First-principles data

With DD-RSH-CAM, we obtain for Sc3In3GaN7 (space group R3m) (remark: doubtful: the step to a band edge, which was taken from another method's bands, may not hold here) a calculated E_gap of 1.95 eV.

Calculations on ordered ReS1.25Se0.75 (space group Cm) with DFT-LDA (remark: doubtful: the cells may differ in a second way, such as a distortion that only some of them made, so their differences needn't come from the stated change) yield a D(E) averaged from about 0.4 eV below to about 0.4 eV above E_F of 0.305 states/eV per atom.

With PBEsol+DMFT, we obtain for LiNi2P2 (space group I4/mmm) a calculated E_gap of 0.00 eV.

Calculations on Ag2HgGeTe4 (space group I-4) with r2SCAN meta-GGA (remark: without LO-TO splitting) yield a highest-frequency Γ mode without LO–TO splitting of 208 1/cm.

Calculations on α-Ta2C (space group P-3m1) (+1.6% biaxial strain in the (11-20) plane) with vdW-DF-C09 yield a volume per atom of 14.0 Å3/atom. Experimentally, unstrained Ta2C (P-3m1) has a volume of 13.77 Å³/atom (293 K, diffraction).

Calculations on MgZn5Se4Te2 (space group P31m) with DFT (PBEsol) yield a harmonic mean of the directional hole effective masses of 0.265 m_e, a Voigt–Reuss–Hill shear modulus of 23.30 GPa, a Young's modulus E in the Hill approximation of 61.39 GPa, a stiffness matrix element C11 of 89.44 GPa, a stiffness matrix element C12 of 43.16 GPa and a stiffness matrix element C13 of 33.84 GPa.

Calculations on Sr3Al2As4 (space group C2/m) with r2SCAN meta-GGA (remark: doubtful: the gap is so narrow that the bands may be inverted) yield a harmonic mean of the directional hole effective masses of 0.381 m_e.

Calculations on Si (silicon) (space group Ia-3) with DFT (PBEsol) yield a volume per atom of 18.0 Å3/atom. As measured, Si (Ia-3) has a volume of 18.26 Å³/atom (diffraction).